{"formula": "BaInO3", "sg": "Pm-3m", "xc": "r2SCAN meta-GGA", "cell volume per atom [A^3/atom]": 15}
{"formula": "InAl4Sb5", "sg": "I-4", "xc": "r²SCAN+rVV10", "cell volume per atom [A^3/atom]": 30}
{"formula": "Zr2Ni3P4", "sg": "P-4m2", "xc": "r2SCAN meta-GGA", "net spin moment [μB per atom]": 0.0}
{"formula": "Nd3Th8", "sg": "R-3m", "xc": "r2SCAN meta-GGA", "remark": "4f moments left out", "net spin moment [μB per atom]": 0.0}
{"formula": "CsVI3", "sg": "P6_3/mmc", "xc": "r²SCAN+rVV10", "net spin moment [μB per atom]": 0.0}
{"formula": "iron uranate (FeUO4)", "sg": "Pca2_1", "xc": "r²SCAN+U", "maximum on-site magnetic moment [μ_B]": 3.42, "μ0M [T]": 0.00, "magnetic energy difference ΔE = E_other − EFM (lowest-energy other order) [meV per magnetic atom]": -3}
{"formula": "Tm4Si2O7S3", "sg": "I4_1/amd", "xc": "HSE06 hybrid DFT", "cell volume per atom [A^3/atom]": 14, "experiment": "volume 14.05 Å³/atom (diffraction)"}
{"formula": "MgAu2SnS4", "sg": "P-42m", "xc": "HSE06 hybrid DFT", "calculated direct band gap [eV]": 0.63, "calculated energy gap including spin-orbit interaction [eV]": 0.51}
{"formula": "Sc3P2", "sg": "Pnma", "case": "spin polarization neglected", "xc": "r2SCAN meta-GGA", "ρ [g/cm^3]": 3.43, "cohesive energy per atom [eV per atom]": 5.17, "total density of states (TDOS) at EF [per eV per atom]": 0.93}
{"formula": "CaAgAs", "sg": "P-62m", "xc": "the RPA on formation and cohesion (on r²SCAN's orbitals)", "remark": "from grey As", "E_f (RPA) [eV per atom]": -0.835}
{"formula": "Y3Ni2Zn9", "sg": "Immm", "case": "(010) surface, no spin", "xc": "r2SCAN meta-GGA", "γ_surf [J/m^2]": 1.3}
{"formula": "Co3MnO8", "sg": "P63mc", "xc": "PBEsol+DMFT at 600 K, paramagnetic", "max. local √⟨m_z²⟩ (DMFT) [μ_B]": 3.10, "largest screened local moment along one axis from paramagnetic DMFT [μ_B]": 2.85, "Eg (DMFT, paramagnetic) [eV]": 0.0}